Compound  Symmetry  System  Functional  Remark  Result  measured
C12H8AgN5O3  C2  under 1.5 GPa pressure  HSE06+D3(BJ)  -  calculated minimum direct band gap 3.146 eV; hole eff. mass (directional harmonic avg.) 4.026 m_e  -
Al2TeO6  P-31m  -  DFT-HSE06  -  calculated minimum direct band gap 3.760 eV  -
C2H8MgN2O4Te2  P2_1/c  under 8 GPa pressure  HSE06+D3  -  calculated minimum direct band gap 3.240 eV  -
MgZnPbCrO6  R3  -  B1WC  -  calculated minimum direct band gap 1.581 eV  -
ScBiH2ClI3  P3m1  in the unit cell of YScH2ClI3  HSE06+D3  -  calculated minimum direct band gap 1.640 eV  -
BiBr2I  C2/m  -  vdW-DF  -  calculated minimum direct band gap 2.444 eV  -
Mo3Se4Te2  P3m1  at 4 GPa  GW (G0W0 from r²SCAN)  -  calculated minimum direct band gap 1.319 eV  -
Sn4GeS4Se6  P3m1  +2.4% uniaxial strain along [0001]  r²SCAN+D3(BJ)  -  calculated minimum direct band gap 0.661 eV  -
V2O5  C2/c  in the unit cell of Ta2O5  evGW0@r²SCAN  -  calculated minimum direct band gap 3.250 eV  unstrained V2O5 (Pmmn): smallest direct gap 2.3 eV (powder, diffuse reflectance)
Zr4Pt4SnGeSi2  Pm  -1.2% uniaxial strain along [001]  DFT-r2SCAN  -  calculated minimum direct band gap 1.260 eV  -
scheelite SrWO4  -  +3% shear deformation between [001] and [100]  DFT-HSE06  -  calculated minimum direct band gap 5.949 eV  -
SiC  P3m1  -  rVV10  -  calculated minimum direct band gap 3.079 eV  SiC (3C, F-43m): smallest direct gap 5.8 eV (X5v-X1c critical point transition, assigned with band calculation, reflectivity)
AgNaIn2Te4  I-4  in the unit cell of AgCuIn2Te4  r²SCAN0  -  calculated minimum direct band gap 2.665 eV  -
MgSiO3 post-perovskite  Cmcm  -  DFT-HSE06  -  calculated minimum direct band gap 7.100 eV; median optical transition energy 15.75 eV  MgSiO3 (enstatite, Pbca): band gap 8.8 eV (300 K, normal-incidence specular reflectance)
LaTaO4  Pbca  -2.4% (001) biaxial strain  rev-vdW-DF2  -  calculated minimum direct band gap 2.769 eV  -
Ga3Al5PAs7  Pm  -  DFT-r2SCAN  -  calculated minimum direct band gap 1.507 eV  -
Hf2ZrSiS8  P-42m  -  vdW-DF-cx  -  calculated minimum direct band gap 0.586 eV  -
NaInS2  I-42d  -  DFT-HSE06  -  calculated minimum direct band gap 3.124 eV; hole eff. mass (directional harmonic avg.) 0.736 m_e  -
KCl3  R-3m  -  evGW@r²SCAN  -  calculated minimum direct band gap 7.417 eV  -
TiGeO4  I-4m2  -  OFR2  -  calculated minimum direct band gap 2.769 eV  -
Pb4HgSe5  R-3m  -  TASK  -  calculated minimum direct band gap 1.285 eV  -
Al2Ti2O7  C2/m  -  SCAN  -  calculated minimum direct band gap 3.635 eV  -
CsIO3  R3m  -1.6% (0001) biaxial strain  DFT-PBEsol  doubtful: two programs disagree under PBEsol  calculated minimum direct band gap 2.172 eV  unstrained CsIO3 (R3m): band gap 4.2 eV (powder)
Hg3ZnSTe3  R3m  +1.8% shear deformation between [11-20] and [0001]  GW (G0W0 from r²SCAN)  -  calculated minimum direct band gap 0.332 eV  -
Zn2SnGeS6  R3  -  DFT (LDA)  -  calculated minimum direct band gap 0.887 eV  -
Ca4HgPb2  R-3m  -  DFT-HSE06  doubtful: the gap is so narrow that the bands may be crossed or inverted  calculated minimum direct band gap 0.420 eV  -
Fr3CsBrCl3  Amm2  -  mBEEF  -  calculated minimum direct band gap 4.981 eV  -
Mg2V2O7  C2/m  -  B3LYP  -  calculated minimum direct band gap 4.368 eV  -
Ca2CdPBi  Cmc2_1  -2.25% [100] uniaxial strain, lateral dimensions fixed  r²SCANh  -  calculated minimum direct band gap 0.888 eV  -
hexagonal SrNiO3  P6_3/mmc  +2.4% (11-20) biaxial strain  DD-RSH-CAM  -  calculated minimum direct band gap 4.183 eV  -
C6H2F4  P2_1/c  under 2 GPa pressure  HSE06+D3(BJ)  -  calculated minimum direct band gap 5.310 eV  -
C18H12  C2/c  under 1.5 GPa pressure  DFT (LDA)  -  calculated minimum direct band gap 2.344 eV  C18H12 (C2/c) at ambient pressure: optical gap 3.3 eV (20 K, transmission EELS)